Computed values

According to r²SCAN, AlB2-type NbB2 has a formation energy of -0.8 eV atom⁻¹. Measurements on NbB2 (P6/mmm) find a formation enthalpy of -59 kcal/mol (298 K).
At the PBE level, B3N2As (space group I-4m2) shows a formation energy of -0.2 eV atom⁻¹.
According to RPBE, W2IrAg (space group Pmm2) (remark: doubtful: it includes the strain energy of another functional's geometry) has a formation energy of 0.3 eV atom⁻¹.
At the PBEsol level, half-Heusler TiRhSb (space group F-43m) shows a formation energy of -0.8 eV atom⁻¹.
According to LDA, ScInN2 (space group R3m) (remark: doubtful: it includes the strain energy of another functional's geometry) has a formation energy of -1.1 eV atom⁻¹.
At the r²SCAN level, TiWCo6 (space group P-6m2) shows a formation energy of 0.0 eV atom⁻¹.
At the MS2 level, TiNb3H8 (space group Pm-3m) shows a formation energy of -0.3 eV atom⁻¹.
According to LDA, In4P3Sb (space group I-42m) has a formation energy of -0.2 eV atom⁻¹.
According to SevenNet-l3i5 (machine-learned potential), HfTaC2 (space group P-3m1) has a formation energy of -0.4 eV atom⁻¹.
At the PBE level, NiAl3 (space group P-6m2) (remark: doubtful: it includes the strain energy of another functional's geometry) shows a formation energy of -0.2 eV atom⁻¹. In the lab, NiAl3 (orthorhombic, Pnma) shows a formation enthalpy of -36 kcal/mol (298 K).
At the PET-OMAD-S (machine-learned potential) level, HgZnTe2 (space group P3m1) shows a formation energy of -0.2 eV atom⁻¹.
At the r2SCAN+rVV10 level, Fe2ZrSi2 (space group I4/mmm) shows a formation energy of -0.5 eV atom⁻¹.
At the SCAN level, AuAg2Sn (space group P3m1) (remark: doubtful: it includes the strain energy of another functional's geometry) shows a formation energy of 0.1 eV atom⁻¹.
According to PBEsol, AuCu2In (space group P-3m1) has a formation energy of 0.1 eV atom⁻¹.
At the MACE-MPA-0 (machine-learned potential) level, TiGa3 (space group P4/mmm) shows a formation energy of -0.2 eV atom⁻¹.
At the PBE level, CaNiH3 (space group Pm-3m) shows a formation energy of -0.5 eV atom⁻¹.
At the PW91 level, TiAg (space group P-3m1) shows a formation energy of 0.0 eV atom⁻¹. In experiments on TiAg (P4/nmm), the formation enthalpy is -3.199 kJ/mol (powder, direct synthesis calorimetry).
According to PET-OMat-S (machine-learned potential), Mo2RhCu (space group P4mm) has a formation energy of 0.1 eV atom⁻¹.
According to PBE, Mo2RuCu (space group P4mm) (remark: doubtful: it includes the strain energy of another functional's geometry) has a formation energy of 0.2 eV atom⁻¹.
At the SevenNet-0 (machine-learned potential) level, TiSi (space group Fm-3m) shows a formation energy of -0.5 eV atom⁻¹. Experiment gives TiSi (orthorhombic, Pnma) a formation enthalpy of -39.2 kcal/mol.
At the LDA level, Al3Ag (space group P4/mmm) shows a formation energy of 0.0 eV atom⁻¹.
At the MACE-MPA-0 (machine-learned potential) level, MoTiN2 (space group P-6m2) shows a formation energy of -1.0 eV atom⁻¹.
At the PET-OMAD-S (machine-learned potential) level, Hf2ZrC2N (space group P-3m1) shows a formation energy of -1.4 eV atom⁻¹.
According to PBEsol, Mg3BiSb (space group C2/m) has a formation energy of -0.3 eV atom⁻¹.
According to PBE, CdSe (space group Fm-3m) (remark: doubtful: it includes the strain energy of another functional's geometry) has a formation energy of -0.5 eV atom⁻¹. Experimentally, CdSe (α, P63mc) has a formation enthalpy of -143.1 kJ/mol (298 K).
At the PET-OMAD-S (machine-learned potential) level, LuCuS2 (space group P3m1) shows a formation energy of -1.3 eV atom⁻¹.
According to r²SCAN, delta-Al3Ni2 has a formation energy of -0.6 eV atom⁻¹. Experimentally, it has a formation enthalpy of -282.6 kJ/mol (δ).
At the PET-MAD-S 1.6 (machine-learned potential) level, TaSiC2 (space group P3m1) shows a formation energy of 0.0 eV atom⁻¹.
At the AM05 level, LuScP2O8 (space group I-4m2) shows a formation energy of -3.1 eV atom⁻¹.
At the PBEsol level, BAlN2 (space group P3m1) shows a formation energy of -1.1 eV atom⁻¹.
At the r²SCAN level, ScAl2N3 (space group I-4m2) shows a formation energy of -1.6 eV atom⁻¹.
At the r2SCAN+SOC level, Ti2RuAl (space group P3m1) shows a formation energy of -0.3 eV atom⁻¹.